Simulation summary

SrCa (space group Pm-3m) by r2SCAN -> density ρ 2.13 g cm⁻³, energy above the convex hull of competing phases 33 meV per atom, cohesive energy 1.91 eV atom⁻¹, density of states at the Fermi energy 1.59 per eV per atom
BaPbSn (space group P3m1) by r2SCAN -> mean sound velocity (Debye average) 1.76 km s⁻¹, longitudinal sound velocity along the fastest direction 3.55 km s⁻¹, speed of the slowest acoustic mode in its slowest direction 1.22 km s⁻¹, longitudinal acoustic impedance of the polycrystalline aggregate 20.2 MRayl, Cahill minimum thermal conductivity κ<sub>min</sub> at 300 K 0.31 W/(m K)
Y2Mg2Ru (space group I4/mmm) by r²SCAN, from the Fermi surface -> mean free-carrier plasma frequency ω<sub>pl</sub> 4.45 eV
Tl<sub>2</sub>SnTe<sub>5</sub> (space group I4/mcm) by r²SCAN+rVV10 -> average volume per atom 33.4 Å³ per atom
PH<sub>4</sub>Br (space group P4/nmm) by the Bethe-Salpeter equation (on r²SCAN's bands) -> BSE binding energy of the lowest singlet exciton 0.561 eV, exciton singlet–triplet splitting 150.6 meV
Li<sub>3</sub>BN<sub>2</sub> (space group C2/c) by r²SCAN+rVV10 -> formation energy -0.96 eV atom⁻¹ [experiment: Li3BN2 (P42/mnm): formation enthalpy = -534.5 kJ/mol (high-temperature oxide melt drop solution calorimetry)]
Ca<sub>2</sub>MgN<sub>2</sub> (space group Cmc2<sub>1</sub>) by r2SCAN -> average volume per atom 14.8 Å³ per atom
layered LiVO<sub>2</sub> (space group R-3m) by r²SCAN+U -> density ρ 4.17 g cm⁻³, energy above the convex hull of competing phases -33 meV per atom [experiment: density = 4.4 g/cm³]
Li4TiGeO6 (space group Cm) by r2SCAN -> total magnetic moment per atom 0.00 μB per atom
K<sub>2</sub>Mg(CO<sub>3</sub>)<sub>2</sub> (space group R-3m) by HSE06, of the electrons alone, at long wavelengths -> optical anisotropy Δn 0.146, index of refraction (n) 1.547
DyHgSn (space group P-62m) by r2SCAN -> density ρ 10.55 g cm⁻³, energy above the convex hull of competing phases 109 meV per atom, density of states at the Fermi energy 0.66 per eV per atom
Hg<sub>2</sub>GeO<sub>4</sub> (space group Fddd) by r²SCAN+rVV10, averaged at 300 K -> average effective mass of holes 3.05 m_0